rVV10 predicts that indium(II) selenide (space group C2/m) (+2% uniaxial strain along [100]) (remark: doubtful: it relaxed to a cell whose proportions differ from the given one's by over 8%) has a theoretical band-gap energy of 0.3 eV. Experimentally, unstrained InSe (rhombohedral, R3m) has a band gap of 1.32 eV (indirect). HSE06 predicts that Hf2TiPd4P4 (space group Pm) (-2.25% uniaxial strain along [001], other dimensions held) has a theoretical band-gap energy of 0.0 eV. PBEsol predicts that Sc2InN (space group R-3m) (-1% uniaxial strain along [0001]) has a theoretical band-gap energy of 0.0 eV. HSE06 gives Bi2SbS4 (space group Imma) (+2% uniaxial strain along [100], other dimensions held) a theoretical band-gap energy of 0.0 eV. HSE06+D3(BJ) predicts that C12H16CdN2S8 (space group C2/m) (-0.8% biaxial strain in the (010) plane) has a theoretical band-gap energy of 2.4 eV. HSEsol gives C40 tantalum disilicide (space group P6422) (+2% uniaxial strain along [11-20]) a theoretical band-gap energy of 0.0 eV. Measurements on unstrained TaSi2 (P6422) find a band gap of 0 eV (a metal, no gap). r2SCAN+rVV10 predicts that Mg5CoNi2O8 (space group P4/mmm) (remark: not the ground state) has a theoretical band-gap energy of 0.2 eV. HSE06 gives Y2ZrO3 (space group P-3m1) a theoretical band-gap energy of 0.0 eV.